With GW (G0W0@r2SCAN), we obtain for YAlN2 [P3m1, no. 156] (+1.5% strain applied along the [1-100] axis) a calculated band gap of 2.76 eV.
With TASK, we obtain for Pb4SSe2Te [R3m] a calculated band gap of 1.48 eV.
With HSE06, we obtain for bromellite (beryllia) (+0.75% biaxial strain parallel to (11-20)) a calculated band gap of 9.39 eV. In the lab, unstrained BeO (P63mc) shows a band gap of 10.5 eV (300 K, average over anisotropy).
With HSE06, we obtain for Sn2Cu [C2/c, no. 15] a calculated band gap of 0.00 eV.
With HSE06, we obtain for AlBN2 [Pmc21, no. 26] (-2.4% biaxial strain parallel to (100)) a calculated band gap of 6.02 eV.
Calculations on Sc2TeSe3 [P1, no. 1] (-4.5% biaxial strain parallel to (010)) with HSE06 yield a calculated band gap of 0.83 eV.
With mTASK, we obtain for Mg3Hg3Zn2O8 [P4mm, no. 99] a calculated band gap of 0.00 eV.
With HSE06, we obtain for KNi2Se2 [I4/mmm, no. 139] (12 GPa) a calculated band gap of 0.00 eV. Experiment gives KNi2Se2 (I4/mmm) at ambient pressure a band gap of 0 eV (a metal, no gap).
With HSE06, we obtain for Cd3ZnSe4 [P-43m, no. 215] a calculated band gap of 1.70 eV.
With r2SCAN, we obtain for BaSnN2 [P4/nmm, no. 129] (in the unit cell of BaTiN2) a calculated band gap of 0.40 eV.
With HSE06+D3(BJ), we obtain for GeAsSe [Pnna, no. 52] (+2.25% strain along the [010] axis, no transverse cell relaxation) a calculated band gap of 2.26 eV.
Calculations on MgAg2Cu [I4/mmm, no. 139] with r2SCAN yield a calculated band gap of 0.00 eV.